WTe2 in P-6m2, -1.5% biaxial strain in the (0001) plane; r2SCAN+rVV10; volume: 25.8 Å^3/atom
Mg4CuPdGe2 in P-6m2; SCAN; average DOS within approximately ±0.2 eV of the Fermi level: 0.343 states/eV per atom
Ba<sub>2</sub>Au<sub>6</sub>Tl<sub>5</sub>Pb in Pm, No. 6; HSE06 (remark: doubtful: it includes the strain energy of another functional's geometry); formation energy per atom: -0.35 eV/atom
ZnV<sub>2</sub>O<sub>6</sub> (zinc metavanadate) in C2, No. 5, uniaxial strain ∥ [100]: -3%; LDA; calculated smallest valence-to-conduction band gap at the same k-point: 2.481 eV [experiment: unstrained ZnV2O6 (C2/m): smallest direct gap = 2.6 eV (powder, diffuse reflectance)]
MoNbSeTe<sub>3</sub> in P3m1, No. 156, lattice parameters set to MoVSeTe<sub>3</sub> values; optB86b-vdW; average DOS within approximately ±0.4 eV of the Fermi level: 0.562 states/eV per atom; spin polarization near the Fermi level: -2.04 %; maximum atom-resolved spin moment: 0.212 μ_B
AlPSnS in P3m1; HSE06+D3; calculated smallest valence-to-conduction band gap at the same k-point: 1.821 eV; isotropic shear modulus μ (Hill approximation): 17.38 GPa; aggregate Young's modulus Y (VRH): 43.52 GPa; elastic modulus C<sub>11</sub>: 112.0 GPa; elastic modulus C<sub>12</sub>: 27.77 GPa; elastic modulus C<sub>13</sub>: 9.09 GPa
Cd<sub>3</sub>Y<sub>2</sub>O<sub>6</sub> in R3m, No. 160; MACE-MPA-0 (machine-learned potential); elastic modulus C<sub>44</sub>: 20.90 GPa; ν<sub>H</sub>: 0.380; polycrystalline longitudinal sound velocity: 5.035 km s⁻¹; transverse wave speed c<sub>T</sub> in a polycrystalline solid: 2.215 km s⁻¹; θ<sub>D</sub> from the mean sound velocity: 292.1 K
ordered W<sub>0.5</sub>Mo<sub>0.5</sub>Ge<sub>0.5</sub>Si<sub>1.5</sub> in P4mm, No. 99, biaxially strained by +0.75% in the (001) plane; PBEsol; average DOS within approximately ±0.2 eV of the Fermi level: 0.100 states/eV per atom; E(ε) − E(0): 2.272 meV per atom; average in-plane stress (tensile positive): 3.608 GPa
Sr2Cu2ZnO2S2 in I4/mmm; r²SCAN; volume: 15.8 Å^3/atom
cubic spinel germanium nitride, biaxially strained by -2.4% in the (110) plane; PBEsol; harmonic mean of the directional hole effective masses: 0.875 m_e; median of the energy distribution of optical transitions: 7.966 eV; average in-plane stress (tensile positive): -14.40 GPa
FeIrPdGa in F-43m, No. 216; HSE12s; volume: 14.0 Å^3/atom
AlAgMo2O8 in P-3m1, trigonal; PBEsol; volume: 14.0 Å^3/atom